Within MACE-MPA-0 (machine-learned potential), Fe2 Ni1 Pt1 (space group Cmmm) (-2% equibiaxial strain in (010)) is found to have a volume of 12.7 Å³ per atom. Within DFT (PBE), Ge2 Pd3 Ru1 Si2 (space group Pm) is found to have a volume of 15.3 Å³ per atom. Within PET-OMat-S+D3(BJ) (machine-learned potential), ordered GaSe0.75S0.25 (space group P3m1) (+2% equibiaxial strain in (0001)) is found to have a volume of 24.4 Å³ per atom. Pd1 Pt1 S2 (space group P-3m1) was studied in DFT (PBE), where its volume equals 16.9 Å³ per atom. Within MACE-MPA-0 (machine-learned potential), AuBr (space group Fm-3m) is found to have a volume of 24.8 Å³ per atom. Experimentally, AuBr (I41/amd) has a volume of 27.85 Å³/atom (diffraction). Within DFT-LDA, Al1 O3 Sc1 (space group R32) (-1.5% equibiaxial strain in (10-10)) is found to have a volume of 9.6 Å³ per atom. Experimentally, unstrained Al1 O3 Sc1 (Pnma) has a volume of 9.30 Å³/atom (293 K, diffraction). Co3 Ge1 Ru1 Si3 (space group R3) (-0.75% equibiaxial strain in (0001)) was studied in PET-OMat-S (machine-learned potential), where its volume equals 11.8 Å³ per atom. Within DFT (PBE), B2 Fe1 Ir2 Ti1 (space group Amm2) is found to have a volume of 11.0 Å³ per atom.